ZrPdTe4 (No. 164) | PET-OMat-S (machine-learned potential) | shear modulus (Hill average) 14.03 GPa | Young's modulus (Hill average) 36.42 GPa | elastic constant C11 75.69 GPa | elastic constant C12 28.24 GPa | elastic constant C13 18.49 GPa | elastic constant C33 27.91 GPa
BaGa4 (I4/mmm) | MS-B86bl | volume 22.8 Å³/atom; vs experimental value: volume 22.48 Å³/atom (diffraction)
CaZn3Ge (I4mm) | PBEsol | theoretical band gap 0.00 eV
TiMo2CN2 (No. 156) | r2SCAN | lowest optical phonon at the zone centre (negative if imaginary) 157.1 cm⁻¹
indium sulphide (No. 167), 4 GPa | r2SCAN+rVV10 | volume 21.1 Å³/atom; vs experimental value: In2S3 (R-3c) at ambient pressure: volume 21.83 Å³/atom (diffraction)
CoPdAgIn (No. 47) | WC | net moment 0.32 μB/atom
Cd2LaZn3 (No. 191), at the lattice parameters of Mg2LaZn3 | M06-SX | density of states within about 0.2 eV of the Fermi level 0.263 states/eV per atom
IrAuIn2 (No. 225) | r2SCAN | density 14.19 g/cm³ | mean distance to the nearest neighbour 2.865 Å | lattice constant a 6.617 Å | mean distance from the Au site to its 8 nearest neighbours 2.865 Å
CaYAuAg (No. 216) | MACE-MPA-0 (machine-learned potential) | longitudinal speed of sound in a polycrystal 3.412 km/s | transverse speed of sound in a polycrystal 1.829 km/s | elastic Debye temperature 210.6 K
Sr3Sc4O9 (No. 166) | PBEsol | elastic constant C33 289.0 GPa | elastic constant C44 39.31 GPa | highest zone-centre vibration of the computed cell 766.5 cm⁻¹ | Poisson's ratio (Hill average) 0.292 | longitudinal speed of sound in a polycrystal 6.846 km/s | transverse speed of sound in a polycrystal 3.708 km/s
Bi7Sb (No. 160) | r2SCAN | volume 36.3 Å³/atom
Sr2AgZn (Amm2) | MACE-MPA-0 (machine-learned potential) (remark: without LO-TO splitting) | top optical phonon 121 cm-1
TiRh2Ga (I4/mmm) | PBEsol | Poisson's ratio (Hill average) 0.309 | longitudinal speed of sound in a polycrystal 6.003 km/s | transverse speed of sound in a polycrystal 3.159 km/s | elastic Debye temperature 438.0 K
Pt2CuGa (Cmmm) | rev-vdW-DF2 | volume 14.3 Å³/atom
Ca3SeC3 (P-6m2), +2% biaxial strain in the (0001) plane | HSE06 | theoretical smallest direct gap 2.635 eV | energy relative to the unstrained cell 7.521 meV/atom | mean in-plane stress, positive in tension 3.133 GPa
Cs3Rb3H3Br2Cl (No. 8) | PET-MAD-S 1.6 (machine-learned potential) | transverse speed of sound in a polycrystal 1.460 km/s | elastic Debye temperature 145.4 K
zinc-blende GaSb (F-43m), -3% biaxial strain in the (110) plane | PBEsol | energy relative to the unstrained cell 18.07 meV/atom | mean in-plane stress, positive in tension -3.462 GPa
Ca2MgN2 (No. 12), -0.5% (001) biaxial strain | AM05 | energy relative to the unstrained cell 0.451 meV/atom | mean in-plane stress, positive in tension -0.778 GPa
Ga2Al3N5 (Imm2) | PET-OMat-S (machine-learned potential) | lowest optical phonon at the zone centre (negative if imaginary) 136.4 cm⁻¹ | mean lattice thermal conductivity at 300 K 85.29 W/(m K) | mean lattice thermal conductivity at 300 K with a single isotope of each element 89.65 W/(m K)
Sr2Sn4Te5S (C2/m) | PBEsol | hole mass (harmonic mean over directions) 0.096 m_e | shear modulus (Hill average) 21.48 GPa | Young's modulus (Hill average) 55.39 GPa | highest zone-centre vibration of the computed cell 221.8 cm⁻¹ | Poisson's ratio (Hill average) 0.289 | longitudinal speed of sound in a polycrystal 3.538 km/s
AlZn2SbSO5 (P1) | LDA (remark: doubtful: it includes the strain energy of another functional's geometry) | energy of formation -1.82 eV/atom
Rb2YScS4 (P2/m) | HSE06 | highest zone-centre vibration of the computed cell 301.7 cm⁻¹
AgGa3 (No. 123) | LDA | volume 16.8 Å³/atom
HfZrMoCo (No. 99) | PBEsol | bulk modulus 166 GPa
RbK2TlI4 (No. 10) | HSE06 (remark: without LO-TO splitting) | top optical phonon 110 cm-1
TiSi3C4 (No. 115) | AK13 | theoretical band gap 1.75 eV
gray tin (elemental tin), +1% (110) biaxial strain | PBEsol | volume 35.4 Å³/atom; vs experimental value: unstrained Sn (Fd-3m): volume 34.19 Å³/atom (diffraction)
Bi4S3SeTe2 (No. 160) | r2SCAN+D3(BJ) | mean electron mass 0.37 m_e
Si3P4 (No. 159) | PBEsol | energy of formation -0.02 eV/atom
Cu4ZnAl (No. 12), +0.75% (100) biaxial strain | PBEsol | density of states within about 0.2 eV of the Fermi level 0.273 states/eV per atom | energy relative to the unstrained cell 0.922 meV/atom | mean in-plane stress, positive in tension 1.660 GPa
Ga7P3As3Sb (No. 160) | HSE06 | theoretical band gap 0.62 eV
NaCuF2 (R-3m) | PBEsol+U | theoretical smallest direct gap 3.293 eV